Calculated properties

| Formula | Space group | Case | Functional | Remark | Result | measured |
|---|---|---|---|---|---|---|
| Pb₇Mn₂Si₆O₂₁ | R3c, no. 161 | - | DFT-r2SCAN | - | atomic volume 14.5 Å^3/atom | - |
| Pr₃Yb₃(BO₃)₅ | P6₃mc, no. 186 | - | DFT-HSE06 | 4f levels left out | theoretical minimum direct energy gap 2.46 eV | - |
| tetragonal thallium indium diselenide | I4/mcm, no. 140 | carriers: both | DFT-HSE06 | - | HSE06 electron effective mass along the lightest direction 0.37 m0; me* (HSE06, heaviest direction) 0.47 m0; electron density-of-states effective mass (HSE06) 0.42 m0; assured HSE06 electron DOS effective mass 0.42 m0; HSE06 conduction-band complexity factor 1; assured Fermi surface complexity factor for electrons from HSE06 1 | - |
| nickel silicide Ni₂Si₃ | P6₃/mmc, no. 194 | - | DFT-r2SCAN | - | line resistivity at 8 nm linewidth and 300 K (square cross-section, r2SCAN with any spin-orbit coupling correction) 19.8 μΩ cm; Drude momentum relaxation time of electrons at 300 K in r2SCAN, with any spin-orbit coupling correction included 12.0 fs; electrical resistivity due to phonon scattering at 77 K in the Ziman approximation, using r2SCAN with any correction for spin-orbit interaction 1.24 μΩ cm; plasma frequency ωp (r²SCAN, with any spin-orbit correction) 6.42 eV; temperature coefficient of the phonon-limited resistivity at 300 K (r2SCAN, with any spin-orbit correction) 0.387 % per K; ρ_max/ρ_min over crystal directions 2.03 | - |
| niobium silicide Nb₆Si₅ | Ibam, no. 72 | (121) surface | DFT-r2SCAN | - | specific surface energy 2.14 J/m2 | - |
| intermetallic Sr₂Pb | P6₃/mmc, no. 194 | - | DFT-r2SCAN | - | ρ_calc 5.69 g/cm³; decomposition energy (negative if stable) 43 meV atom⁻¹; cohesive energy per atom 2.81 eV atom⁻¹; total density of states (TDOS) at EF 0.08 per eV per atom | - |
| Al₄SiTe₄ | I4̄, no. 82 | - | HSEsol | - | theoretical minimum direct energy gap 2.44 eV; theoretical band gap with SOC 1.87 eV; ρ_calc 4.17 g/cm³; decomposition energy (negative if stable) -13 meV atom⁻¹ | - |
| sodium magnesium chloride NaMgCl₃ | Pnma, no. 62 | - | DFT-r2SCAN | - | bulk elastic modulus 36 GPa | - |
| strontianite (strontium carbonate) | Pnma, no. 62 | - | DFT-r2SCAN | - | elastic shear modulus 33 GPa; Young modulus 85 GPa | shear modulus = 32 GPa (strontianite (aragonite type), single crystal, 298 K, from single-crystal stiffnesses, Brillouin spectroscopy) |
| gamma-BiB3O6 | P21/c | - | DFT-r2SCAN | - | elastic shear modulus 68 GPa; Young modulus 155 GPa | - |
| yttrium scandium selenide YScSe₂ | R3̄m, no. 166 | (101̄4) surface | DFT-r2SCAN | - | specific surface energy 0.48 J/m2 | - |
| rubidium copper selenide RbCuSe | P6̄m2, no. 187 | - | r2SCAN+rVV10 | - | ρ_calc 4.95 g/cm³; decomposition energy (negative if stable) 15 meV atom⁻¹; cohesive energy per atom 3.33 eV atom⁻¹ | - |
| intermetallic K₂AgAu | Pmma, no. 51 | - | r2SCAN+rVV10 | - | bulk elastic modulus 17 GPa | - |
| GaAl3N4 | R3m | start: r²SCAN | G0W0 from r2SCAN | - | smallest direct quasiparticle gap from G0W0 on top of r2SCAN 4.99 eV; direct QP gap minus fundamental QP gap (G_0W_0 from r2SCAN) 0.20 eV | Al0.75Ga0.25N (alloy, wurtzite, P63mc): band gap = 5.25 eV (film, 300 K, deep-UV photoluminescence) |
| iron aluminum titanium nitride Fe₃Al₄Ti₉N₁₆ | P3m1, no. 156 | - | DFT-r2SCAN | - | total magnetic moment per atom 0.00 μ_B/atom | - |
| 2H-gallium arsenide | - | - | DD-r2SCANH with spin-orbit coupling | - | excess of the smallest direct bandgap over the fundamental bandgap at the DD-r2SCANH level 0.00 eV | - |
| Tl₂PdAs₄Se₈ (101̄) surface | P1̄, no. 2 | - | r2SCAN+rVV10 | perhaps lowered by a distortion | specific surface energy 0.19 J/m2 | - |
| alpha-tin selenide | - | - | r2SCAN+rVV10 | - | lattice thermal conductivity along the a axis at 300 K from the Boltzmann transport equation with r2SCAN 0.94 W m-1 K-1; phonon thermal conductivity along b at 300 K from r²SCAN Boltzmann transport calculations 2.88 W m-1 K-1; c-axis κ_lat at 300 K from first-principles Boltzmann transport (r²SCAN) 1.43 W m-1 K-1; phonon mean free path at 50% cumulative lattice thermal conductivity at 300 K (BTE, r2SCAN) 13.3 nm; Tr(κL)/3 of the isotopically pure material at 300 K (BTE, r2SCAN functional) 1.79 W m-1 K-1; 4ph scattering rate Γ_4ph normalised by the total rate for heat-carrying modes at 300 K (BTE with r2SCAN force constants) 16.0 % | thermal conductivity = 0.74 W/(m K) (polycrystal, 95% dense, 300 K, less the electrons' part, laser flash), thermal conductivity = 1.7 W/(m K) (along c, 300 K, PPMS thermal transport option and laser flash) |
| Ti5InGaC3 | R3m | - | DFT-PBEsol | - | enthalpy of formation -0.83 eV atom⁻¹ | - |
| Cu3AsS3 | R3c | temperature: 600, bands: hse06, carriers: electrons, doping: 19 | strained cells' stresses (r2SCAN+rVV10) | - | longitudinal modulus used as AMSET input 82 GPa | - |
| intermetallic MnCo₃ | I4/mmm, no. 139 | - | DFT-r2SCAN | - | total density of states (TDOS) at EF 0.746 per eV per atom | - |
| hafnium indium gallium carbide Hf₄InGaC₂ | R3m, no. 160 | - | DFT-r2SCAN | - | elastic shear modulus 90 GPa; Young modulus 223 GPa | - |
| Mo4TcSi3 | I4/mcm | - | DFT-r2SCAN | - | enthalpy of formation -0.40 eV atom⁻¹ | - |
| cadmium germanium phosphide chalcopyrite | - | bands: hse06, direction: fastest, kelvin: 300, field: 20, length: 50 | ensemble Monte Carlo (on r2SCAN's valleys corrected by HSE06) | - | maximum electron drift velocity 1.67 10⁷ cm/s; electron drift velocity reduction from E_peak to 2E_peak 31 %; electron vd (20 kV/cm) 1.02 10⁷ cm/s; transient electron drift velocity averaged over the initial 50 nm at 20 kV/cm 1.97 10⁷ cm/s | - |